Q: What does HSE06@PBE give for a neutral Ga vacancy in GaAl3N4 (Pm) (32-atom cell)?
A: The computed largest eigenvalue gap in the neighborhood of the Fermi level is 2.630 eV, the computed energy gap between occupied and unoccupied states is 0.826 eV, the net spin magnetic moment per cell is 3 μ_B and the maximum local spin moment is 0.226 μ_B.
Experiment gives Al0.75Ga0.25N (alloy, wurtzite, P63mc) a band gap of 5.25 eV (film, 300 K, deep-UV photoluminescence).

Q: What does GGA-PBE give for the (001) surface of CdHfO3 (C2/m) (14.1 Å film)?
A: The average nearest-neighbor distance ⟨dNN⟩ is 2.065 Å, the distance between the top and bottom atomic planes of the slab is 11.65 Å and the min. internuclear distance is 1.897 Å.

Q: What does RPBE give for La3ScGe3 (P-6m2)?
A: The DOS within ~0.4 eV of EF is 0.620 states/eV per atom.

Task: estimate the DFT-LDA result for a sheet of SbNbS4 (P2/m) (3 layers).
Answer: work function 5.82 eV

Task: estimate the PET-MAD-S 1.6+D3(BJ) (machine-learned potential) result for a sheet of ThTe2I2 (C2/m) (2 layers).
Answer: cleavage energy 0.23 J/m^2

Q: What does DFT-LDA give for the (001) PdCoSi2 surface (P21) (slab thickness = 4.6 Å)?
A: The work function is 4.92 eV.

Task: estimate the GGA-PBEsol result for the (010) VTi2CN2 surface (Immm) (slab thickness = 8.3 Å).
Answer: average nearest-neighbor distance ⟨dNN⟩ 1.997 Å, distance between the top and bottom atomic planes of the slab 6.386 Å and min. internuclear distance 1.886 Å

Task: estimate the optB88-vdW result for the (11-20) surface of SrZrBi2 (R-3m) (6.5 Å film).
Answer: DOS within ~0.2 eV of EF 0.908 states/eV per atom

Task: estimate the r2SCAN+rVV10 result for Cs2LiVO4 (Cmc21) (remark: doubtful).
Answer: harmonic mean of the directional hole effective masses 4.414 m₀

Task: estimate the DFT-LDA result for an atomically thin sheet of gallium monotelluride (R3m) (layer number N = 1).
Answer: E_vac − E_VBM 5.57 eV
Measurements on GaTe (C2/m) find an ionisation energy of 4.95 eV.

Q: What does MACE-MPA-0 (machine-learned potential) give for Si5C3Sn2 (Cm)?
A: The volume per atom is 17.1 Å3/atom.

Q: What does GGA-PBE give for the (100) CdK2SiSe4 surface (I-4) (slab thickness = 11.3 Å)?
A: The E_vac − E_VBM is 5.27 eV.

Q: What does r2SCAN+rVV10 give for Sn-site Pb in SnCd6Sb (P4/mmm) (1/4 substitution) (remark: doubtful)?
A: The DOS within ~0.4 eV of EF is 0.298 states/eV per atom.

Q: What does GGA-PBE give for cobalt(II,III) sulfide (I41/amd)?
A: The unit-cell edge length a is 6.569 Å and the c-axis lattice parameter is 9.290 Å.

Q: What does r²SCAN give for the (100) dinickel boride surface (I4/mcm) (slab thickness = 9.8 Å)?
A: The average nearest-neighbor distance ⟨dNN⟩ is 2.029 Å, the distance between the top and bottom atomic planes of the slab is 8.859 Å and the min. internuclear distance is 1.942 Å.

Task: estimate the rSCAN result for the (11-20) surface of NiAuSn2 (P-3m1) (8.3 Å film).
Answer: work function 4.69 eV

Task: estimate the rSCAN result for In substituting for Si (site 1 of 2) in SnGe3Si2N8 (Pm) (1 in 4) (remark: doubtful).
Answer: net spin magnetic moment per cell 0.996 μ_B

Q: What does GGA-PBE give for SnCdTe3 (R3m)?
A: The E_f is -0.17 eV per atom.

Q: What does r²SCAN give for a neutral Cs vacancy in CsBC7 (Amm2) (36-atom host supercell, chemical potentials taken from the elemental phases) (remark: doubtful: it includes the strain energy of another functional's geometry)?
A: The defect formation enthalpy ΔHf is 2.06 eV.

Q: What does DFT-LDA give for a (110)-oriented film of ScYN2 (~10 Å thick ({100} of the parent cubic lattice), outermost Y replaced by In)?
A: The computed bandgap energy is 0.37 eV.

Task: estimate the rSCAN result for a neutral Cu vacancy in copper(I) chromite (C2/m) (32-atom host supercell, chemical potentials taken from the elemental phases) (remark: doubtful: it includes the strain energy of another functional's geometry).
Answer: defect formation enthalpy ΔHf 1.31 eV

Task: estimate the GGA-PBE result for the (001) surface of NaTmO2 (I41/amd) (10.3 Å film).
Answer: conduction band minimum below the vacuum level 3.58 eV

Q: What does r²SCAN give for PtPBr (P3m1)?
A: The DOS within ~0.4 eV of EF is 0.086 states/eV per atom.

Task: estimate the HSE result for CuP2 (P21/c).
Answer: computed largest eigenvalue gap in the neighborhood of the Fermi level 1.573 eV and computed energy gap between occupied and unoccupied states 1.573 eV
Experimentally, it has a band gap of 1.51 eV (optical absorption edge at room temperature).

Q: What does DFT-LDA give for ordered SrZr0.5Ti0.5O3 (P4/mmm)?
A: The volume per atom is 12.6 Å3/atom.

Q: What does r²SCAN give for Hf4N3 (I4/mmm)?
A: The DOS within ~0.2 eV of EF is 0.419 states/eV per atom.

Q: What does PET-OMAD-S (machine-learned potential) give for the (010) GeSi2N4 surface (P21/m) (slab thickness = 7.4 Å)?
A: The surface energy is 2.55 J/m^2.

Q: What does GGA-PBE give for the (11-20) surface of Mn2SbBi (P-6m2) (8.4 Å film)?
A: The work function is 4.24 eV.

Task: estimate the DFT-LDA result for the (0001) surface of β-Ge3N4 (P63/m) (6.2 Å film).
Answer: E_vac − E_VBM 6.34 eV

Task: estimate the MACE-MPA-0 (machine-learned potential) result for the (100) Ti2LaKO6 surface (I-42m) (slab thickness = 5.5 Å).
Answer: surface energy 0.65 J/m^2

Task: estimate the DFT-LDA result for In3YN4 (Pm-3m).
Answer: DOS within ~0.4 eV of EF 0.252 states/eV per atom

Task: estimate the optB88-vdW result for MgZnW2O8 (P2).
Answer: computed largest eigenvalue gap in the neighborhood of the Fermi level 3.018 eV and computed energy gap between occupied and unoccupied states 3.018 eV